HSE06@PBE gives a neutral Sn-on-Ge antisite (site 4 of 5) in SnSi4Ge5 (Cm) (30-atom cell) a calculated widest DOS gap near the Fermi level E$_{F}$ of 0.849 eV and a calculated energy of the lowest unoccupied state relative to the highest occupied state of 0.849 eV.

HSE06 hybrid DFT predicts that a neutral Cd vacancy in MgCdSSe (Pmm2) (32-atom cell) has a calculated widest DOS gap near the Fermi level E$_{F}$ of 2.294 eV and a calculated energy of the lowest unoccupied state relative to the highest occupied state of 2.294 eV.

DFT-LDA predicts that N-site As (As$_{\mathrm{N}}$) in cubic gallium(III) nitride (1 in 27) has a calculated widest DOS gap near the Fermi level E$_{F}$ of 0.995 eV and a calculated energy of the lowest unoccupied state relative to the highest occupied state of 0.995 eV. In the lab, undoped GaN (zincblende, F-43m) shows a band gap of 3.3 eV (low temperature).

HSE06@PBE predicts that Si3Sn (P-4m2) (under +1.6% of biaxial strain in the (001) plane) has a calculated widest DOS gap near the Fermi level E$_{F}$ of 0.890 eV and a calculated energy of the lowest unoccupied state relative to the highest occupied state of 0.890 eV.

r2SCAN meta-GGA gives monoclinic TiSiN$_{2}$O (Cc) a calculated widest DOS gap near the Fermi level E$_{F}$ of 2.960 eV and a calculated energy of the lowest unoccupied state relative to the highest occupied state of 2.960 eV.

HSE06@PBE predicts that monoclinic MgZn$_{4}$Te$_{5}$ (Cm) has a calculated widest DOS gap near the Fermi level E$_{F}$ of 2.113 eV and a calculated energy of the lowest unoccupied state relative to the highest occupied state of 2.113 eV.

r2SCAN meta-GGA predicts that a neutral Si-on-Ge antisite defect (Si$_{\mathrm{Ge}}$) in triclinic SnGeSi$_{4}$ (P$\bar{1}$) (36-atom cell) has a calculated widest DOS gap near the Fermi level E$_{F}$ of 0.662 eV and a calculated energy of the lowest unoccupied state relative to the highest occupied state of 0.662 eV.

HSE06@PBE predicts that Sn-site Ge (Ge$_{\mathrm{Sn}}$) in tetragonal HfSnSi$_{2}$O$_{8}$ (I$\bar{4}$m2) (1 in 4) has a calculated widest DOS gap near the Fermi level E$_{F}$ of 3.824 eV and a calculated energy of the lowest unoccupied state relative to the highest occupied state of 3.824 eV.

DFT (PBE) predicts that a neutral native Pb interstitial (Pb$_{\mathrm{i}}$) in matlockite (PbFCl) (24-atom cell) has a calculated widest DOS gap near the Fermi level E$_{F}$ of 1.064 eV. Measurements on undoped PbFCl (P4/nmm) find a band gap of 5.2 eV (single crystal, reflection spectroscopy).

vdW-DF-cx predicts that the neutral N vacancy (V$_{\mathrm{N}}$) (site 3 of 3) in monoclinic Sc$_{7}$InN$_{8}$ (C2/m) (32-atom cell) has a calculated widest DOS gap near the Fermi level E$_{F}$ of 0.426 eV and a calculated energy of the lowest unoccupied state relative to the highest occupied state of 0.000 eV.

WC predicts that orthorhombic lithium selenide (Immm) (under +0.5% of biaxial strain in the (110) plane) has a calculated widest DOS gap near the Fermi level E$_{F}$ of 2.826 eV and a calculated energy of the lowest unoccupied state relative to the highest occupied state of 2.826 eV.

HSE06 hybrid DFT predicts that a neutral Se-on-Te antisite defect (Se$_{\mathrm{Te}}$) (site 3 of 3) in a sheet of BiSb$_{3}$Se$_{3}$Te$_{3}$ (20-atom cell) has a calculated widest DOS gap near the Fermi level E$_{F}$ of 0.833 eV and a calculated energy of the lowest unoccupied state relative to the highest occupied state of 0.833 eV.

PBE+D3(BJ) predicts that the neutral Li vacancy (V$_{\mathrm{Li}}$) in B1 lithium fluoride (32-atom cell) has a calculated widest DOS gap near the Fermi level E$_{F}$ of 9.066 eV and a calculated energy of the lowest unoccupied state relative to the highest occupied state of 0.000 eV. Experimentally, undoped LiF (Fm-3m) has a band gap of 14.0 eV (approximate value).

PBE0@PBE predicts that N-site C (C$_{\mathrm{N}}$) (site 1 of 2) in beta-silicon nitride (1 in 24) (remark: doubtful) has a calculated widest DOS gap near the Fermi level E$_{F}$ of 2.989 eV. Experiment gives undoped Si3N4 (amorphous) a band gap of 5.0 eV (approximate value).

PBE0 predicts that trigonal Sc$_{2}$InGaO$_{6}$ (P$\bar{3}$m1) has a calculated widest DOS gap near the Fermi level E$_{F}$ of 4.506 eV and a calculated energy of the lowest unoccupied state relative to the highest occupied state of 4.506 eV.

DFT (PBEsol) gives orthorhombic KLiAgI$_{3}$ (Pmm2) a calculated widest DOS gap near the Fermi level E$_{F}$ of 2.438 eV and a calculated energy of the lowest unoccupied state relative to the highest occupied state of 2.438 eV.

HSE03 gives HfZr2TiO8 (P-42m) a calculated widest DOS gap near the Fermi level E$_{F}$ of 4.776 eV and a calculated energy of the lowest unoccupied state relative to the highest occupied state of 4.776 eV.

DFT (PBE) gives O-site P (P$_{\mathrm{O}}$) (site 2 of 3) in orthorhombic carbon dioxide (Ima2) (12.5% P) a calculated widest DOS gap near the Fermi level E$_{F}$ of 2.109 eV and a calculated energy of the lowest unoccupied state relative to the highest occupied state of 1.208 eV.

PBE+D3(BJ) gives a neutral F vacancy in matlockite-type BaFCl (P4/nmm) (24-atom cell) a calculated widest DOS gap near the Fermi level E$_{F}$ of 4.210 eV and a calculated energy of the lowest unoccupied state relative to the highest occupied state of 0.591 eV.

DFT (PBEsol) gives As substituting for Te (6-fold site) in a sheet of Sb2SeTe2 (12.5% As) a calculated widest DOS gap near the Fermi level E$_{F}$ of 0.717 eV and a calculated energy of the lowest unoccupied state relative to the highest occupied state of 0.000 eV.

DFT (PBEsol) gives Sr substituting for Na in NaBiSSe (R3m) (1 in 7) a calculated widest DOS gap near the Fermi level E$_{F}$ of 1.196 eV and a calculated energy of the lowest unoccupied state relative to the highest occupied state of 0.000 eV.

DFT-LDA predicts that the neutral In vacancy (V$_{\mathrm{In}}$) (site 3 of 4) in trigonal Sc$_{3}$In$_{4}$GaBAl$_{3}$N$_{12}$ (P3) (24-atom cell) has a calculated widest DOS gap near the Fermi level E$_{F}$ of 0.825 eV and a calculated energy of the lowest unoccupied state relative to the highest occupied state of 0.100 eV.

HSE06@PBE gives tetragonal tungsten(VI) oxide (P4/nmm) a calculated widest DOS gap near the Fermi level E$_{F}$ of 2.170 eV and a calculated energy of the lowest unoccupied state relative to the highest occupied state of 2.170 eV. Measurements on WO3 (monoclinic, P21/c) find a band gap of 2.8 eV.

HSE06 hybrid DFT gives TiSiO4 (Pmn21) a calculated widest DOS gap near the Fermi level E$_{F}$ of 3.223 eV and a calculated energy of the lowest unoccupied state relative to the highest occupied state of 3.223 eV.

DFT (PBE) predicts that 3C-SiC (F-43m) has a calculated widest DOS gap near the Fermi level E$_{F}$ of 1.374 eV and a calculated energy of the lowest unoccupied state relative to the highest occupied state of 1.374 eV. Measurements on SiC (F-43m) find a band gap of 2.2 eV (3C, 298 K).

DFT (PBEsol) predicts that monoclinic Ca$_{2}$Ti$_{2}$MnO$_{8}$ (C2/m) has a calculated widest DOS gap near the Fermi level E$_{F}$ of 1.828 eV and a calculated energy of the lowest unoccupied state relative to the highest occupied state of 1.828 eV.

DFT (PBE) gives Au-site Cd (Cd$_{\mathrm{Au}}$) in tetragonal AuPS$_{4}$ (I$\bar{4}$) (1 in 4) a calculated widest DOS gap near the Fermi level E$_{F}$ of 1.254 eV and a calculated energy of the lowest unoccupied state relative to the highest occupied state of 0.000 eV.

DFT (PBE) predicts that As-site S (S$_{\mathrm{As}}$) in orthorhombic KMg$_{3}$ZnAsO$_{3}$ (Amm2) (1 in 4) has a calculated widest DOS gap near the Fermi level E$_{F}$ of 0.438 eV and a calculated energy of the lowest unoccupied state relative to the highest occupied state of 0.000 eV.

HSE06 hybrid DFT gives trigonal MgZnO$_{2}$ (P3m1) a calculated widest DOS gap near the Fermi level E$_{F}$ of 3.538 eV and a calculated energy of the lowest unoccupied state relative to the highest occupied state of 3.538 eV. As measured, Mg0.5Zn0.5O (alloy) has a band gap of 4.5 eV (film).

HSE06+D3(BJ) gives the neutral Sr vacancy (V$_{\mathrm{Sr}}$) in hexagonal NaSrAs (P$\bar{6}$2m) (27-atom cell) a calculated widest DOS gap near the Fermi level E$_{F}$ of 1.369 eV, a calculated energy of the lowest unoccupied state relative to the highest occupied state of 0.233 eV and a maximum local spin moment of 0.144 μB.

HSE06@PBE gives a neutral Al-on-Ga antisite defect (Al$_{\mathrm{Ga}}$) (site 5 of 5) in trigonal Ga$_{5}$Al$_{3}$N$_{8}$ (P3m1) (48-atom cell) a calculated widest DOS gap near the Fermi level E$_{F}$ of 3.829 eV and a calculated energy of the lowest unoccupied state relative to the highest occupied state of 3.829 eV.

PBE+D3(BJ) gives trigonal In$_{4}$Se$_{3}$S (P3m1) (under +1% of biaxial strain in the (0001) plane) a calculated widest DOS gap near the Fermi level E$_{F}$ of 0.278 eV and a calculated energy of the lowest unoccupied state relative to the highest occupied state of 0.278 eV.